DFT results

Q: What does DFT (PBE) give for tetragonal TaTiBa2O6 (P4/mmm)?
A: The DOS near EF (about ±0.2 eV) is 0.243 states/eV per atom, the spin polarization around the Fermi energy is 4.59 % and the largest atomic spin magnetic moment is 0.115 μ_B.

Task: estimate the DFT (PBE) result for KYHf2O6 (P4/mmm).
Answer: computed band gap 3.12 eV

Task: estimate the WC result for tetragonal Ge5SiN8 (I-4) (remark: doubtful: it includes the strain energy of another functional's geometry).
Answer: formation enthalpy -0.23 eV per atom

Q: What does PBE+U give for LiFeNO4 (P212121)?
A: The largest atomic spin magnetic moment is 3.730 μ_B.

Q: What does DFT-LDA give for CuAu-ordered Ga2PAs (P-4m2) ((100) biaxial strain, ε = +2%)?
A: The elastic strain energy is 9.047 meV atom⁻¹ and the ⟨σ∥⟩ (tension positive) is 3.382 GPa.

Task: estimate the rVV10 result for hexagonal ScLuMg6 (P-6m2).
Answer: average volume per atom 23.3 Å³ per atom

Task: estimate the PET-OMat-S (machine-learned potential) result for tetragonal TiPbO3 (+1.6% strain along the [001] axis, no transverse cell relaxation).
Answer: lowest ω_opt(Γ) (< 0 if imaginary) 92.24 1/cm

Q: What does PET-OMAD-S (machine-learned potential) give for Ca4SeTe3 (P-4m2)?
A: The formation enthalpy is -1.48 eV per atom.

Task: estimate the HSE06 hybrid DFT result for an isolated sheet of MoSeTe (remark: doubtful: the step to a band edge, which was taken from another method's bands, may not hold here).
Answer: computed band gap 0.28 eV

Q: What does PBE0 give for trigonal ZnCd2MgTe4 (P3m1)?
A: The computed band gap is 2.54 eV.

In the lab, unstrained SnO2 (P42/mnm) shows a highest zone-centre phonon of 781 cm⁻¹ (Raman).
Q: What does MACE-MPA-0 (machine-learned potential) give for rutile SnO2 (+3% strain along the [001] axis, no transverse cell relaxation) (remark: without LO-TO splitting)?
A: The highest optical phonon frequency at Γ is 678 1/cm.

Q: What does DFT (PBEsol) give for monoclinic Ga2BiN3 (Cm)?
A: The mean distance between the bismuth site and the 4 closest atoms is 2.335 Å.

Task: estimate the MACE-MPA-0 (machine-learned potential) result for Na2La2O3Se (Imm2).
Answer: average volume per atom 22.2 Å³ per atom

Q: What does DFT-LDA give for tetragonal FeSe (P4/nmm) (remark: doubtful)?
A: The DOS near EF (about ±0.2 eV) is 0.724 states/eV per atom and the mean magnitude of the group velocity on the Fermi surface is 2.603 10⁵ m/s.

Task: estimate the r2SCAN meta-GGA result for Sr3P4 (Fdd2).
Answer: formation enthalpy -1.14 eV per atom

Q: What does PBE+D3(BJ) give for Mo3ReS8 (Pmm2)?
A: The formation enthalpy is -0.87 eV per atom.